| compound | symmetry | case | theory | remark | result | lab value |
|---|---|---|---|---|---|---|
| Bi4P4TeS3 | Pm | - | BEEF-vdW | doubtful: it includes the strain energy of another functional's geometry | excess enthalpy over a mechanical mixture of Pnma BiPTe and Pnma BiPS 21.11 meV per atom | - |
| Pb₂CdSnTe₄(11-20) | #160 | 6.7 Å film | HISS | - | computed band gap 0.77 eV | - |
| Sr₂MgPt₂Sn₃(010) | #8 | 11.1 Å film | vdW-DF3-opt1 | - | D(E) averaged from about 0.2 eV below to about 0.2 eV above EF 0.466 states/eV per atom | - |
| Mn₃Sn | - | (10-10)-oriented slab, about 9 Å thick, with Pb for the outermost Sn | DFT-PBEsol | doubtful | nearest-neighbor distance averaged over all atoms 2.420 Å; thickness d from the bottommost to the topmost atom 8.480 Å; minimum distance d_min from a substitution site to any atom in the rest of the slab 2.787 Å | - |
| 1T-SiTe₂ | - | Ir_{Si}, 1 in 9 | OFR2 | - | D(E) averaged from about 0.4 eV below to about 0.4 eV above EF 0.407 states/eV per atom | - |
| CdHg₃ZnSe₅ | #44 | - | DFT-r2SCAN | - | formation energy from the elements -0.46 eV/atom | - |
| SnO₂ | #194 | - | DFT-HSE06 | - | mass density 2.933 g/cm³; nearest-neighbor distance averaged over all atoms 1.906 Å; unit-cell edge length a 6.227 Å; unit-cell edge length c 10.16 Å; average nearest-neighbor distance around Sn (CN = 4) 1.906 Å | SnO2 (tetragonal, P42/mnm): density 7 g/cm³ |
| ZrTi₃Nb₃(100) | #11 | 13.3 Å film | DFT-HSE06 | - | vacuum work function 3.50 eV | - |
| MnFe₂Ni₂ | #12 | - | PET-OMat-S (machine-learned potential) | - | mean atomic volume 10.9 Å3/atom | - |
| Cs4Pb2Cl4IBr3 | Amm2 | - | DFT-HSE06 | - | excess enthalpy over a mechanical mixture of I4/mmm Cs₂PbCl₂Br₂ and I4/mmm Cs₂PbCl₂I₂ 1.638 meV per atom | - |
| Nb₅Se₄ | #87 | Li_{Nb} (7-fold site), 1 in 15 | DFT-HSE06 | - | D(E) averaged from about 0.4 eV below to about 0.4 eV above EF 0.338 states/eV per atom | - |
| ZrPtPdIn | F-43m | - | DFT-PBEsol | - | formation energy from the elements -0.80 eV/atom | - |
| Fe₂Co(110) | #139 | 5.9 Å film | DFT-HSE06 | doubtful: the cells may be in different spin or electronic states, so their differences needn't come from the stated change | vacuum work function 4.79 eV | - |
| α-Zn₃V₂O₈ | - | - | LDA+U | - | computed largest eigenvalue gap in the neighborhood of the Fermi level 3.044 eV; computed HOMO-LUMO gap 3.044 eV | band gap 2.96 eV (powder, UV-vis absorption edge with integrating sphere) |
| Sc7BiTe2Se2 | P1 | middle pair | vdW-DF3-opt1 | - | D(E) averaged from about 0.4 eV below to about 0.4 eV above EF 0.918 states/eV per atom | - |
| Cd3Zn2HgO6 | C2/m | - | MACE-MPA-0 (machine-learned potential) | doubtful: the cell and its end members may not have kept one structure | excess enthalpy over a mechanical mixture of R-3m CdHgO₂ and R-3m CdZnO₂ 68.95 meV per atom | - |